In experiments on unstrained CoNi3 (Fm-3m), the ordered moment is 1.9 μB (for Co, neutron diffraction). With LDA, we obtain for CoNi3 (space group R-3m) (-1.5% biaxial strain in the (0001) plane) a DOS near EF (about ±0.2 eV) of 1.184 states/eV per atom, an average band velocity magnitude at EF of 2.987 10⁵ m/s, a spin polarization near the Fermi level of -68.93 %, a largest local spin magnetic moment μ_spin of 1.531 μ_B, a strain energy per atom of 8.509 meV/atom and an average in-plane normal stress (+ tensile, − compressive) of -9.309 GPa. With LDA, we obtain for PbSiC2 (space group P3m1) a mean atomic volume of 13.7 Å³/atom. Calculations on ordered Sn0.125Ge0.125Si0.75 (space group P-42m, no. 111) with PBE yield a ΔEf of 0.08 eV per atom. Measurements on ScCuO2 (R-3m) find an optical gap of 3.88 eV (3-layer polytype, powder, UV-vis absorption spectra). Calculations on 3R-ScCuO2 with PBE yield a computed lowest direct bandgap of 2.219 eV. Calculations on AuAg9In2 (space group Cmmm) with PET-OMAD-S (machine-learned potential) yield a GH of 31.35 GPa and an aggregate Young's modulus Y (VRH) of 85.70 GPa. Calculations on AuCu3-type ScGa3 with PBEsol (remark: without LO-TO splitting) yield a top zone-centre optical mode of 255 1/cm. With r2SCAN, we obtain for NbSn3S8 (space group Pm, no. 6) (remark: doubtful: it includes the strain energy of another functional's geometry) a ΔEf of -0.63 eV per atom. Calculations on BaCuCoAs2 (space group I-4m2) (-1% biaxial strain in the (001) plane) with PBE yield a strain perpendicular to the (001) plane of 1.420 %.